Calculated properties

Co2ZnGa (space group I4/mmm) was studied in DFT-HSE06, where its calculated energy band gap equals 0.00 eV.
Within DFT-r2SCAN, L10 NiFe (space group P4/mmm) (+2.25% shear strain between [001] and [100]) is found to have a calculated energy band gap of 0.00 eV.
Hf2ZrTiO8 (space group C2/m) (+1% biaxial strain in the (001) plane) was studied in DFT-PBEsol, where its calculated energy band gap equals 2.47 eV.
Mn2Fe2Al7 (space group C2/m) was studied in DFT-PBEsol, where its calculated energy band gap equals 0.00 eV.
Within vdW-DF-C09, LuIrAl (space group P-62m) is found to have a calculated energy band gap of 0.00 eV.
Within DFT-HSE06, InGaAl4N2P4 (space group Cm) is found to have a calculated energy band gap of 1.49 eV.
Within GW (G0W0 from r²SCAN), GaBN2 (space group P3m1) (+1% (0001) biaxial strain) is found to have a calculated energy band gap of 5.00 eV.
Within HISS, YCoGa5 (space group P4/mmm) is found to have a calculated energy band gap of 0.00 eV. As measured, it has a band gap of 0 eV (a metal, no gap).
MoPtSe2Te2 (space group P-3m1) was studied in HSE12, where its calculated energy band gap equals 0.00 eV.
Within DFT-HSE06, In5GaAs2Sb4 (space group Pm) is found to have a calculated energy band gap of 0.00 eV.
L10 CoPt (-2.25% (001) biaxial strain) was studied in WC, where its calculated energy band gap equals 0.00 eV. When unstrained CoPt (phase not stated) is measured, the band gap is 0 eV (metallic, no gap).
Within OFR2, NbCo (space group Pnma) is found to have a calculated energy band gap of 0.00 eV.